DFT results

With rVV10, we obtain for SrPbCu2O2Te2 (P3m1) a lowest zone-center optical phonon frequency (negative if imaginary) of 30.99 cm-1.
With r2SCAN, we obtain for ordered WSi0.75Ge1.25 (Imm2) (at 10 GPa) (remark: without LO-TO splitting) a highest phonon wavenumber at q = 0 (without LO–TO splitting) of 392 cm-1.
With r2SCAN+D3(BJ), we obtain for ZrTiN2 (Pmmn) a V/N of 10.7 Å³/atom.
Calculations on AgBS2 (P21) with SCAN0 yield a calculated band gap of 2.97 eV.
Calculations on ScMgPd6 (P4/mmm) with LDA yield a V/N of 14.7 Å³/atom.
With r2SCAN, we obtain for VRhCo4 (F-43m) (remark: doubtful; without LO-TO splitting) a highest phonon wavenumber at q = 0 (without LO–TO splitting) of 418 cm-1.
With HISS, we obtain for TiNbP2 (P-3m1) (remark: without LO-TO splitting) a highest phonon wavenumber at q = 0 (without LO–TO splitting) of 410 cm-1.
With MACE-MPA-0 (machine-learned potential), we obtain for Ga7PBi6 (I-4m2) an elastic modulus C44 of 24.44 GPa, an isotropic Poisson ratio (VRH) of 0.335, a vL (polycrystal) of 3.141 km/s, a polycrystalline transverse sound velocity of 1.565 km/s and a θD from elastic constants of 167.0 K.
Calculations on BaZnS2 (R-3m) with r2SCAN yield a formation energy per atom of -1.48 eV per atom.
With r2SCAN, we obtain for AlB4N5 (I-4m2) (at 10 GPa) (remark: without LO-TO splitting) a highest phonon wavenumber at q = 0 (without LO–TO splitting) of 1244 cm-1.
With r2SCAN, we obtain for SrMnCoP2 (I-4m2) (on the lattice of SrMnIrP2) a mean density of states in a window of roughly ±0.2 eV centred on EF of 0.481 states/eV per atom.
Calculations on NbNi3Al4 (Pm) with r2SCAN yield a mass density of 5.873 g cm⁻³, an average nearest-neighbour interatomic distance of 2.446 Å, a length of lattice vector a of 5.244 Å, a lattice parameter b of 3.930 Å, a cell parameter along the c axis of 5.372 Å and a β (conventional cell) of 105.7 °.
Calculations on YCu2Al (R-3m) with r2SCAN yield a formation energy per atom of -0.39 eV per atom.
Calculations on Mg2VI6 (P-31m) with PET-OMat-S+D3(BJ) (machine-learned potential) yield a compression modulus of 18 GPa.
With r2SCAN, we obtain for BaSr2Y (P4/mmm) a mass density of 3.318 g cm⁻³, an average nearest-neighbour interatomic distance of 3.932 Å, a length of lattice vector a of 4.375 Å, a cell parameter along the c axis of 10.50 Å and a mean distance d_avg of the 13 nearest atoms from the Sr site of 4.189 Å.
Calculations on SrYCuSe3 (Cmcm) with LDA yield a calculated band gap of 1.01 eV.
Experimentally, Ga0.25Al0.75N (alloy, wurtzite, P63mc) has a band gap of 5.25 eV (film, 300 K, deep-UV photoluminescence). Calculations on ordered Ga0.25Al0.75N (Cm) with HSE06 yield a calculated minimum direct energy gap of 4.910 eV.
With PBEsol, we obtain for Au2InSn3 (P-4m2) a calculated band gap of 0.00 eV.
Calculations on IrB4 (R-3m) with HISS+SOC yield a calculated band gap of 0.00 eV.
Calculations on Cs2Li2ThO4 (C2/m) with PBEsol yield a formation energy per atom of -2.33 eV per atom.
With r2SCAN, we obtain for AgY2 (P4/mmm) (on the lattice of MgY2) a (ρλ)_c of 32.48 10⁻¹⁶ Ω m².
With TM, we obtain for NiAl7 (C2/m) a mean density of states in a window of roughly ±0.2 eV centred on EF of 0.378 states/eV per atom.
Calculations on NiWO4 (P2/c) (+1.5% biaxial strain in the (010) plane) with optB88-vdW (remark: not the ground state) yield a magnetic moment per atom of 0.33 μB per atom.
With HSE06, we obtain for ordered Hf0.5Zr0.5VSn (Cmcm) a V/N of 19.1 Å³/atom.